First-principles data

Compound	Space group	System	Method	V/N [A^3/atom]	measured
K2TaNbO6	R3m	ε_biax = -1.5% in the (0001) plane	PET-OMat-S (machine-learned potential)	13.1	-
sodium disulfide	Pm-3m	-	LDA	17.8	NaS (R-3m): volume 26.23 Å³/atom (diffraction)
YScInN3	C2/m	-	GGA-PBE	13.1	-
FeB-type manganese monoboride	-	-1% strain applied along the [100] axis	PET-OMat-S (machine-learned potential)	8.3	unstrained MnB (Pnma): volume 8.58 Å³/atom (diffraction)
A15 vanadium-gallium	-	under 16 GPa	GGA-PBE	12.6	-
Co3Pt2Pd3	P4mm	-	EAM (force field)	13.3	-
W3Ag	P2/m	-	MACE-MPA-0 (machine-learned potential)	16.1	-
La3Ti2AlO9	P4/mmm	at 16 GPa	LDA	10.6	-
ordered Sn0.1Si0.4Ge0.5	I-4m2	+1% strain applied along the [110] axis	GFN1-xTB (tight binding)	24.1	-
AgMnF4	P-43m	-	GGA-PBEsol	17.4	-
CuAu-type copper indium sulfide	-	+2% strain applied along the [100] axis	r²SCAN	21.4	unstrained CuInS2 (I-42d): volume 21.04 Å³/atom (diffraction)
cubic strontium titanium oxide	Pm-3m	ε_biax = -4.5% in the (111) plane	GGA-PBE	11.6	unstrained SrTiO3 (Pm-3m): volume 11.85 Å³/atom (diffraction)